{"compound": "LiTiNO", "space_group": "Pmmn", "method": "SevenNet-l3i5 (machine-learned potential)", "lowest ω_opt(Γ) (< 0 if imaginary) [cm^-1]": 78.94}
{"compound": "Hg₂Zn₄Se₃Te₃", "space_group": "P3m1", "method": "OFR2", "theoretical band-gap energy [eV]": 0.00}
{"compound": "AlNb₂Mo₃", "space_group": "Cmmm", "method": "MACE-MPA-0 (machine-learned potential)", "bulk elastic modulus [GPa]": 209}
{"compound": "Hf5ZrC2", "space_group": "C2/m", "method": "HSE", "DOS within ~0.4 eV of E_F [states/eV per atom]": 0.590, "frequency of the highest optical mode at Γ in the computed cell [cm^-1]": 611.5, "ΔH_mix relative to Zr₃C (Immm) and Hf₃C (Immm) [meV atom⁻¹]": 7.127}
{"compound": "zinc monoselenide (ZnSe)", "space_group": "R3m", "method": "r²SCAN", "volume [Å^3/atom]": 22.7, "experimental value": "ZnSe (F-43m): volume 22.76 Å³/atom (diffraction)"}
{"compound": "Ba₂SrSeO₆", "space_group": "R3̄", "system": "on the lattice of Ba2SrTeO6", "method": "DFT-LDA", "theoretical E_g (direct) [eV]": 2.272}
{"compound": "ordered Mg₀.₄Cd₀.₆S₀.₆Te₀.₄", "space_group": "R3m", "system": "+1.6% uniaxial strain along [11-20], other dimensions held", "method": "PET-OMat-S+D3(BJ) (machine-learned potential)", "E_strained − E_unstrained [meV atom⁻¹]": 1.557, "uniaxial normal stress (compression negative) [GPa]": 1.116}
{"compound": "YAgSe₂", "space_group": "P4̄2₁m", "method": "evGW0@r2SCAN", "theoretical band-gap energy [eV]": 1.95}
{"compound": "W₂RuPt", "space_group": "Pmmm", "method": "PBEsol+DMFT", "largest paramagnetic-state d-shell local moment at long times [Bohr magnetons]": 0.037, "max. instantaneous d moment [Bohr magnetons]": 1.515, "quasiparticle mass renormalization": 1.034}
{"compound": "AgGaSiSe4", "space_group": "I-4", "system": "on the lattice of AgInSiSe4", "method": "r²SCAN", "lowest ω_opt(Γ) (< 0 if imaginary) [cm^-1]": 48.95, "mean clamped-ion dielectric constant": 6.694, "directionally averaged long-wavelength refractive index": 2.587, "birefringence (n_e − n_o)": 0.045}
{"compound": "W₂AlNi", "space_group": "Pmm2", "method": "MACE-MPA-0 (machine-learned potential)", "volume [Å^3/atom]": 14.2}
{"compound": "CsYSe₂", "space_group": "R3m", "method": "PET-OMat-S (machine-learned potential)", "isotropic shear modulus μ (Hill approximation) [GPa]": 18.85, "Hill-averaged Young's modulus [GPa]": 47.67, "elastic stiffness coefficient c11 [GPa]": 59.84, "elastic stiffness coefficient c12 [GPa]": 21.09, "elastic stiffness coefficient c13 [GPa]": 18.09, "elastic stiffness coefficient c33 [GPa]": 69.17}
{"compound": "TiPdP", "space_group": "P-62m", "method": "r2SCAN+rVV10", "theoretical band-gap energy [eV]": 0.00}
{"compound": "InGa₂P₂As", "space_group": "I4̄m2", "system": "+3.6% biaxial strain in the (001) plane", "method": "BEEF-vdW", "E_strained − E_unstrained [meV atom⁻¹]": 17.95, "average in-plane stress (tensile positive) [GPa]": 3.255}
{"compound": "NaAgIn₂S₂Te₂", "space_group": "C2", "method": "MACE-MPA-0+D3(BJ) (machine-learned potential)", "volume [Å^3/atom]": 28.8}
{"compound": "hR24-WB3", "space_group": "R-3m", "method": "PET-OMat-S (machine-learned potential)", "volume [Å^3/atom]": 9.2}
{"compound": "phosphorus(III) chloride (PCl₃)", "space_group": "P6₃", "system": "at 1.5 GPa", "method": "PET-MAD-S 1.6+D3(BJ) (machine-learned potential)", "volume [Å^3/atom]": 25.6}
{"compound": "Li₃SbSe₃S", "space_group": "Cm", "method": "PET-MAD-S 1.6 (machine-learned potential)", "lowest ω_opt(Γ) (< 0 if imaginary) [cm^-1]": 62.85}
{"compound": "Y₂Se₂Te", "space_group": "Immm", "method": "r²SCAN", "unit-cell parameter a [Å]": 4.247, "unit-cell parameter b [Å]": 5.645, "lattice parameter c [Å]": 13.45, "volumetric mass density [g/cm³]": 4.773, "⟨d_NN⟩ [Å]": 2.893}
{"compound": "LiPtIn₂", "space_group": "Fm3̄m", "method": "r²SCAN", "lowest ω_opt(Γ) (< 0 if imaginary) [cm^-1]": 109.7, "total EPC strength λ": 0.403, "electron mean free path at room temperature [nm]": 13.96}
{"compound": "Ra2AsPH2", "space_group": "Pm", "method": "PET-MAD-S 1.6 (machine-learned potential)", "volume [Å^3/atom]": 27.0}
{"compound": "RuGa2", "space_group": "Fddd", "system": "-1% biaxial strain in the (100) plane", "method": "GGA-PBEsol", "E_strained − E_unstrained [meV atom⁻¹]": 3.369, "average in-plane stress (tensile positive) [GPa]": -3.957}
{"compound": "Ga3AlP2As2", "space_group": "R3m", "system": "+3% biaxial strain in the (11-20) plane, other dimensions held", "method": "r²SCAN", "lowest ω_opt(Γ) (< 0 if imaginary) [cm^-1]": 59.54}
{"compound": "Y₂CrN", "space_group": "R3̄m", "system": "+3% biaxial strain in the (0001) plane", "method": "r²SCAN", "DOS within ~0.2 eV of E_F [states/eV per atom]": 0.483, "⟨v_F⟩ [10⁵ m/s]": 3.292, "spin polarization near E_F [%]": 11.38, "largest local magnetic moment (spin contribution) [Bohr magnetons]": 4.179, "average in-plane stress (tensile positive) [GPa]": 4.973}
{"compound": "ordered CuGa₀.₅Al₀.₅SeS", "space_group": "P1", "method": "GGA-PBEsol", "E_f [eV per atom]": -0.63}
{"compound": "ScZrMn₄", "space_group": "F4̄3m", "method": "HSE", "remark": "doubtful", "speed of sound (longitudinal, polycrystalline) [km/s]": 5.063, "aggregate shear-wave velocity V_S [km/s]": 2.940, "θ_D^el [K]": 360.4}
{"compound": "NbIrCu4", "space_group": "F-43m", "method": "r2SCAN-L", "remark": "doubtful: the average over energy may be far from the value at the Fermi level itself, and can even change the other way", "DOS within ~0.2 eV of E_F [states/eV per atom]": 0.224}
{"compound": "ordered InP₀.₈Sb₀.₂", "space_group": "Cm", "system": "+2% uniaxial strain along [100]", "method": "Hartree-Fock", "volume [Å^3/atom]": 28.8}
{"compound": "Mo₂Cr₃Fe", "space_group": "R3̄m", "method": "r²SCAN", "lowest ω_opt(Γ) (< 0 if imaginary) [cm^-1]": 122.2}
{"compound": "PtNiCuAl3", "space_group": "P4mm", "method": "r2SCAN-L", "volume [Å^3/atom]": 13.1}
{"compound": "LuRhH6", "space_group": "R-3m", "method": "r²SCAN", "hole conductivity effective mass (directional harmonic mean) [m_0]": 0.239, "isotropic shear modulus μ (Hill approximation) [GPa]": 47.05, "Hill-averaged Young's modulus [GPa]": 119.4, "elastic stiffness coefficient c11 [GPa]": 169.3, "elastic stiffness coefficient c12 [GPa]": 44.96}
{"compound": "rock salt yttrium monoantimonide", "space_group": "Fm3̄m", "method": "DFT-LDA", "DOS within ~0.4 eV of E_F [states/eV per atom]": 0.156, "isotropic shear modulus μ (Hill approximation) [GPa]": 38.71, "Hill-averaged Young's modulus [GPa]": 97.93, "elastic stiffness coefficient c11 [GPa]": 172.5, "elastic stiffness coefficient c12 [GPa]": 17.92, "elastic stiffness coefficient c44 [GPa]": 23.41}